Computed values

We ran r2SCAN on MoCrTa4Ti4 (P-1) and found that its average volume per atom is 17 A^3/atom.

We ran r2SCAN+SOC on Cu2Ta3 (I4/mmm) and found that its average volume per atom is 16 A^3/atom.

When Al2In4NSb5 (Pm) is calculated with WC, the electronic density of states near the Fermi level (within about 0.4 eV) is 0.175 states/eV per atom.

In the lab, Al2GaN3 (alloy, P63mc) shows a band gap of 4.87 eV (film, optical transmittance and reflectance). We ran DD-r2SCANH on Al2GaN3 (P3m1) (+2% biaxial strain in the (0001) plane) and found that its calculated min. direct gap is 4.800 eV.

We ran PBEsol on ordered Sr2AsCl0.5Br0.5 (P2/m) and found that its bulk modulus B0 is 31 GPa.

When Ni2As (P4/nmm) is calculated with PBEsol, the electronic density of states near the Fermi level (within about 0.2 eV) is 0.863 states/eV per atom, the orientationally averaged unscreened plasma frequency is 4.929 eV, the bare in-plane plasma frequency ωp,ab is 5.134 eV, the intraband plasma energy for polarisation parallel to the c axis is 4.491 eV, the ρ0λ averaged over transport directions is 7.975 10⁻¹⁶ Ω m² and the in-plane ρ0 × λ (⊥ c) is 7.617 10⁻¹⁶ Ω m².

When ordered Cd0.4Hg0.6S0.2Te0.8 (R3m) is calculated with r2SCAN0, the calculated energy band gap is 1.0 eV.

When Sr2SeF2 (I4/mmm) is calculated with HSE06, the average volume per atom is 21 A^3/atom.

In experiments on unstrained SnSb2Te4 (R-3m), the volume is 31.94 Å³/atom (diffraction). We ran BEEF-vdW on SnSb2Te4 (R-3m) (+2.4% biaxial strain in the (0001) plane) and found that its average volume per atom is 35 A^3/atom.

When unstrained ZnS (2H, P63mc) is measured, the band gap is 3.91 eV (2 K, gap at Gamma). When wurtzite zinc sulphide (P63mc) (+2% biaxial strain in the (10-10) plane, other dimensions held) is calculated with HSE06, the calculated energy band gap is 3.0 eV.

When YCuP2 (I-4m2) is calculated with optB88-vdW, the electronic density of states near the Fermi level (within about 0.2 eV) is 0.298 states/eV per atom.

We ran vdW-DF2 on AuPdSb2 (P-3m1) and found that its average volume per atom is 26 A^3/atom.